Simulation summary

HfFeIr2Co2Al2 in P-4m2 was studied in MACE-MPA-0 (machine-learned potential), where its E<sub>form</sub> equals -0.59 eV per atom.
orthorhombic Li<sub>2</sub>MnBr<sub>2</sub>Cl<sub>2</sub> in Cmmm, No. 65 (1 + 1 superlattice) was studied in hybrid DFT (HSE06), where its net magnetization equals 0.71 μ_B/atom.
Within MVS, a 2D form of gallium selenide (GaSe) is found to have a conduction band minimum below the vacuum level of 3.24 eV.
Within TM, a 2D form of Po<sub>3</sub>Bi<sub>2</sub> (two layers, parallel, Po over a deeper Po) is found to have a calculated lowest direct bandgap of 0.404 eV.
Within SevenNet-0+D3(BJ) (machine-learned potential), orthorhombic Ag<sub>2</sub>SiTeSe<sub>2</sub> in Cmc2<sub>1</sub>, No. 36 (remark: doubtful: it relaxed to a cell whose proportions differ from the given one's by over 8%) is found to have a volume of 25.5 Å^3/atom.
trigonal VMoSe<sub>2</sub>Te<sub>2</sub> in P3m1, No. 156 was studied in MVS, where its N(E) within ~0.4 eV of E<sub>F</sub> equals 0.300 states/eV per atom, its spin polarization P close to the Fermi level equals -1.26 % and its maximum local spin moment equals 1.181 μB.
A15 V<sub>3</sub>Pd was studied in LDA+SOC, where its N(E) within ~0.4 eV of E<sub>F</sub> equals 1.388 states/eV per atom.
Within DFT (r2SCAN), rhombohedral Zn<sub>2</sub>Ga<sub>2</sub>O<sub>5</sub> in R3m, No. 160 is found to have a conduction-band effective mass of 0.23 m₀.
tetragonal TlAgS in P4/nmm, No. 129 was studied in M06-2X, where its calculated band-gap energy equals 3.74 eV.
orthorhombic IrGa in Pnma, No. 62 was studied in MS-B86bl, where its N(E) within ~0.4 eV of E<sub>F</sub> equals 0.532 states/eV per atom.
Within SevenNet-l3i5 (machine-learned potential), Ga4Se3STe2 in Cm is found to have an E<sub>form</sub> of -0.53 eV per atom.
LiMgPdSn-type MnFeCoGa (1 + 1 superlattice) was studied in optB88-vdW, where its net magnetization equals 0.76 μ_B/atom. In experiments on MnFeCoGa (F-43m), the saturation moment per atom is 0.8025 μB (5 K, SQUID magnetometry).
orthorhombic ScCoC<sub>2</sub> in Amm2, No. 38 was studied in DFT-PBEsol, where its Debye temperature Θ<sub>D</sub> from the average sound velocity equals 690.6 K.
tetragonal Ba<sub>4</sub>SbBiO in I4mm, No. 107 was studied in DFT (r2SCAN), where its hole eff. mass (directional harmonic avg.) equals 0.278 m₀.
Within MACE-MPA-0 (machine-learned potential), tetragonal Zr<sub>2</sub>Co in I4/mmm, No. 139 is found to have an E<sub>form</sub> of -0.18 eV per atom. As measured, Zr2Co (I4/mcm) has a formation enthalpy of -79.19 kJ/mol (298 K, direct synthesis calorimetry).
chalcopyrite CuInS2 in I-42d was studied in r2SCAN0, where its calculated band-gap energy equals 2.08 eV. Experimentally, CuInS2 (I-42d) has a band gap of 1.53 eV (chalcopyrite, single crystal, 300 K, spectroscopic ellipsometry).
Within DFT (r2SCAN), trigonal MgYAu<sub>2</sub>Zn<sub>2</sub> in P-3m1, No. 164 is found to have a N(E) within ~0.4 eV of E<sub>F</sub> of 0.432 states/eV per atom.
Within DFT (r2SCAN), monoclinic Rb<sub>2</sub>HfF<sub>4</sub>Br<sub>2</sub> in C2/m, No. 12 is found to have a calculated band-gap energy of 5.56 eV.
Within PBEsol+D3, monoclinic BaSrCaMgCd<sub>2</sub>Sb<sub>2</sub>As<sub>2</sub> in Cm, No. 8 (1 + 1 superlattice) is found to have a calculated band-gap energy of 0.31 eV.
Within MACE-MPA-0 (machine-learned potential), tetragonal Ir<sub>3</sub>Co in I4/mmm, No. 139 is found to have an E<sub>form</sub> of 0.01 eV per atom.
orthorhombic CuAsSe in Pnma, No. 62 was studied in AM05 (remark: doubtful: it includes the strain energy of another functional's geometry), where its E<sub>form</sub> equals -0.01 eV per atom.
Within mBEEF, CoNiAu2Cu2In2 in P-4m2 (1 + 1 superlattice) (remark: not the ground state) is found to have a net magnetization of 0.22 μ_B/atom.
Within DFT (r2SCAN), tetragonal VSnO<sub>4</sub> in P-42<sub>1</sub>m, No. 113 (2 + 2 superlattice) is found to have a volume of 10.9 Å^3/atom.
Within DFT-PBEsol, trigonal ordered MgPtAl<sub>0.5</sub>Ga<sub>0.5</sub> in P-3m1, No. 164 (2 + 2 superlattice) is found to have a volume of 15.9 Å^3/atom.
Within PBEsol+SOC, KDyO2 in R-3m is found to have a maximum local spin moment of 4.729 μB and a largest absolute orbital contribution to an atom's magnetic moment of 2.508 μB.
Ti4Sn2CP in P-3m1 (1 + 1 superlattice) was studied in DFT (LDA) (remark: doubtful: it includes the strain energy of another functional's geometry), where its E<sub>form</sub> equals -0.81 eV per atom.
trigonal GdLuCu<sub>2</sub>Si<sub>2</sub> in P-3m1, No. 164 (1 + 1 superlattice) was studied in MACE-MPA-0 (machine-learned potential), where its bulk modulus equals 88 GPa.
K2Ga2O2TeS in Pmm2 (3 + 3 superlattice) was studied in DFT (r2SCAN), where its volume equals 23.0 Å^3/atom.
trigonal dimolybdenum carbide (Mo<sub>2</sub>C) in P-3m1, No. 164 was studied in hybrid DFT (HSE06), where its N(E) within ~0.4 eV of E<sub>F</sub> equals 0.406 states/eV per atom, its shear modulus (VRH average) equals 173.0 GPa, its Young's modulus (Voigt–Reuss–Hill average) equals 436.5 GPa, its elastic modulus C<sub>11</sub> equals 549.9 GPa, its elastic modulus C<sub>12</sub> equals 148.0 GPa and its elastic modulus C<sub>13</sub> equals 204.0 GPa. Experiment gives Mo2C (Pbcn) a shear modulus of 139 GPa (ultrasonic pulse-echo). Experiment gives Mo2C (β, hcp, P63/mmc) a Young's modulus of 533 GPa.
Within DFT-PBEsol, monoclinic ordered PbSi<sub>2.5</sub>Ge<sub>2.5</sub> in Pm, No. 6 (1 + 1 superlattice) is found to have a volume of 24.0 Å^3/atom.
rhombohedral Ti<sub>2</sub>ZnN in R-3m, No. 166 was studied in SCAN (remark: doubtful: it includes the strain energy of another functional's geometry), where its E<sub>form</sub> equals -1.16 eV per atom.
monoclinic VPdPt<sub>4</sub> in C2/m, No. 12 was studied in hybrid DFT (HSE06), where its calculated band-gap energy equals 0.00 eV.